Task: estimate the r2SCAN meta-GGA result for tetragonal InW17As2 [P4/nmm, No. 129].
Answer: formation enthalpy 0.03 eV per atom

Task: estimate the r2SCAN meta-GGA result for cubic IrCo7Li8C32O32 [P-43m, No. 215].
Answer: formation enthalpy -0.84 eV per atom

Q: What does r2SCAN meta-GGA give for CaMg2Be2Mo2N6 [P-3m1]?
A: The formation enthalpy is -1.12 eV per atom.

Task: estimate the r2SCANh result for SrAl2O4 [P21].
Answer: formation enthalpy -3.35 eV per atom
Measurements on it find a formation enthalpy of -2325 kJ/mol, or -3.442 eV/atom (298 K, Barin's thermochemical tables).

Task: estimate the r2SCAN meta-GGA result for trigonal Zr9In6N13 [P-3m1, No. 164].
Answer: formation enthalpy -1.28 eV per atom

Q: What does r2SCAN+rVV10 give for Nb5S8 [P312]?
A: The formation enthalpy is -1.33 eV per atom.

Task: estimate the r2SCAN meta-GGA result for orthorhombic Ni2HfY [Amm2, No. 38].
Answer: formation enthalpy -0.37 eV per atom

Q: What does r2SCAN+rVV10 give for tetragonal Li3RbCs3Te3 [P4/nmm, No. 129]?
A: The formation enthalpy is -1.13 eV per atom.

Task: estimate the r2SCAN meta-GGA result for Cu5ZnGa2 [Pmm2].
Answer: formation enthalpy -0.10 eV per atom

Q: What does r2SCANh give for monoclinic In15SnSi7O40P [Pm, No. 6]?
A: The formation enthalpy is -2.19 eV per atom.

Task: estimate the r2SCAN+U result for monoclinic CuNi12O16H10F4 [C2/m, No. 12].
Answer: formation enthalpy -1.31 eV per atom

Q: What does r2SCAN meta-GGA give for LaPd3Si [P4/nmm]?
A: The formation enthalpy is -0.90 eV per atom.

Q: What does r2SCAN meta-GGA give for hexagonal Ta5Pd2N4 [P63/mmc, No. 194] (NM calculation)?
A: The formation enthalpy is -0.97 eV per atom.

Task: estimate the r2SCAN meta-GGA result for tetragonal praseodymium orthovanadate [I41/amd, No. 141].
Answer: formation enthalpy -3.25 eV per atom

Q: What does HSE06+D3 give for rhombohedral BiBS3 [R-3, No. 148]?
A: The formation enthalpy is -0.32 eV per atom.

Q: What does r2SCAN+U give for TiV19O20 [P-1]?
A: The formation enthalpy is -2.13 eV per atom.

Task: estimate the HSE06 hybrid DFT result for orthorhombic IrPtNi2O8 [Cmm2, No. 35].
Answer: formation enthalpy -0.67 eV per atom

Q: What does r2SCAN meta-GGA give for KBa2Y(CN2)4 [P422]?
A: The formation enthalpy is -0.84 eV per atom.

Q: What does HSE06 hybrid DFT give for monoclinic Mo6RaO12 [C2/m, No. 12]?
A: The formation enthalpy is -1.85 eV per atom.

Task: estimate the r2SCAN meta-GGA result for orthorhombic AlPtY [Pnma, No. 62].
Answer: formation enthalpy -1.24 eV per atom

Q: What does r2SCAN+rVV10 give for monoclinic TlHo2As3O12 [C2/c, No. 15]?
A: The formation enthalpy is -2.21 eV per atom.

Task: estimate the DFT (PBEsol) result for cubic Pd15Ir4Ti13N6 [Pm-3m, No. 221].
Answer: formation enthalpy -0.94 eV per atom

Q: What does r2SCAN meta-GGA give for La4Gd12Al16O47 [Pm]?
A: The formation enthalpy is -3.54 eV per atom.

Task: estimate the r2SCAN meta-GGA result for orthorhombic FeBiCl4 [Pban, No. 50].
Answer: formation enthalpy -1.02 eV per atom